Calculated properties

According to r2SCAN+rVV10, Li3Cu2Ga5Se10 (C222) has a volume of 22.2 Å³ per atom. According to r2SCAN+U, Sr2MnMoO5 (Ima2) has a computed least direct gap of 1.36 eV. At the HSE level, Cu2PtBr6 (P-31m) shows a computed band gap of 0.73 eV. According to GGA-PBE, GdFeO3 (Pnma) has a density of 7.42 g/cm³, an energy above competing phases of 3 meV/atom and a cohesive energy of 5.97 eV/atom. Experiment gives it a density of 7.531 g/cm³ (perovskite, from unit-cell volume). According to r²SCAN, CuRe2O8 (C2/m) has a net moment of 0.09 μB per atom. Measurements on it find a saturation moment per atom of 0.09091 μB (powder, 2 K, VSM M-H curve to 9 T). At the r²SCAN level, Y2Mn5Co12 (R-3m) shows a net moment of 1.90 μB per atom. According to r²SCAN, HfFeGe (Pnma) has a volume of 15.7 Å³ per atom. At the r2SCAN+U level, RbTiI3 (Pnma) (remark: the magnetic order is undecided) shows a largest atomic moment of 1.73 μB, a magnetisation of 0.11 T and a lead of parallel spins over the best other order of 0.0 meV per magnetic atom. At the r²SCAN level, Y3Si2O6Cl5 (C2/m) shows a density of 3.19 g/cm³, an energy above competing phases of 2 meV/atom and a cohesive energy of 5.91 eV/atom. According to r²SCAN, LaMoN3 (Pbcm) has a density of 6.19 g/cm³, an energy above competing phases of 66 meV/atom and a cohesive energy of 5.82 eV/atom. According to HSE, Be2(BO3)Br (R32) has a computed band gap of 6.33 eV. According to r²SCAN, CaMn2Ni3 (P6/mmm) has a net moment of 1.49 μB per atom.